Simulation summary

crystal & space group & system & theory & result & experiment \\
\hline
monoclinic indium digermanate & - & at 5 GPa & PBEsol & lattice parameter a 6.615 Å; lattice parameter b 8.697 Å; unit-cell parameter c 4.907 Å; D$_{calc}$ 5.845 g/cm^3; mean nearest-neighbour distance 1.810 Å; minimum first-shell coordination distance d$_{min}$ of Ge 1.726 Å & In2Ge2O7 (C2/m): a = 6.647, b = 8.773, c = 4.918 Å (300 K, X-ray diffraction, on the paper's own axes) \\
TaNbMoP3 & P3m1 & - & PBEsol & lattice parameter a 3.261 Å; unit-cell parameter c 9.801 Å; D$_{calc}$ 8.512 g/cm^3; mean nearest-neighbour distance 2.482 Å; minimum first-shell coordination distance d$_{min}$ of Ta 2.511 Å; maximum first-shell bond length around tantalum 2.516 Å & - \\
PtNiGe2 & Pmc21 & +1.2% uniaxial strain along [010] & PBEsol & lattice parameter a 3.543 Å; lattice parameter b 6.045 Å; unit-cell parameter c 5.494 Å; D$_{calc}$ 11.26 g/cm^3; mean nearest-neighbour distance 2.398 Å; minimum first-shell coordination distance d$_{min}$ of Ge 2.381 Å & - \\
Ba$_{2}$SiN$_{2}$Cl$_{2}$ & #12 & at 2 GPa & PBE & lattice parameter a 11.00 Å; lattice parameter b 4.403 Å; unit-cell parameter c 7.475 Å; D$_{calc}$ 3.770 g/cm^3; mean nearest-neighbour distance 2.349 Å & - \\
FeCo$_{9}$ & #187 & at 4.5 GPa & PBE & lattice parameter a 2.472 Å; unit-cell parameter c 20.15 Å; D$_{calc}$ 9.129 g/cm^3; mean nearest-neighbour distance 2.455 Å; minimum first-shell coordination distance d$_{min}$ of Co 2.450 Å; maximum first-shell bond length around cobalt 2.526 Å & - \\
Zr$_{3}$Ta$_{3}$Ga$_{4}$ & #38 & ε$_{biax}$ = -1.6% in the (001) plane & PBE & lattice parameter a 3.484 Å; lattice parameter b 9.948 Å; unit-cell parameter c 10.30 Å; D$_{calc}$ 10.18 g/cm^3; mean nearest-neighbour distance 2.629 Å; minimum first-shell coordination distance d$_{min}$ of Ga 2.490 Å & - \\
ScMo$_{2}$Cr & #10 & ε$_{biax}$ = -1% in the (100) plane & PBEsol & lattice parameter a 2.781 Å; lattice parameter b 4.265 Å; unit-cell parameter c 5.162 Å; D$_{calc}$ 7.952 g/cm^3; mean nearest-neighbour distance 2.623 Å; minimum first-shell coordination distance d$_{min}$ of Cr 2.599 Å & - \\
Sc$_{3}$Ta$_{3}$Cd$_{2}$ & #115 & - & PBE & lattice parameter a 4.361 Å; unit-cell parameter c 8.497 Å; D$_{calc}$ 9.274 g/cm^3; mean nearest-neighbour distance 2.990 Å; minimum first-shell coordination distance d$_{min}$ of Ta 2.939 Å; maximum first-shell bond length around tantalum 3.153 Å & - \\
ScGe2SbTe5 & P3m1 & - & rev-vdW-DF2 & lattice parameter a 4.214 Å; unit-cell parameter c 17.07 Å; D$_{calc}$ 6.011 g/cm^3; mean nearest-neighbour distance 2.931 Å & - \\
Mn$_{3}$CuP$_{4}$O$_{16}$ & #6 & - & PBE+U & lattice parameter a 5.018 Å; lattice parameter b 6.059 Å; unit-cell parameter c 9.979 Å; ∠(a, c) of the conventional cell 91.70 ° & - \\
ordered Mg$_{0.75}$Zn$_{0.25}$F$_{2}$ & #65 & - & PBEsol & lattice parameter a 6.568 Å; lattice parameter b 6.586 Å; unit-cell parameter c 6.152 Å; D$_{calc}$ 3.622 g/cm^3; mean nearest-neighbour distance 1.991 Å & - \\
HfCrNbN3 & Imm2 & at 16 GPa & PBEsol & lattice parameter a 3.016 Å; lattice parameter b 4.290 Å; unit-cell parameter c 9.002 Å; D$_{calc}$ 10.42 g/cm^3; mean nearest-neighbour distance 2.083 Å & - \\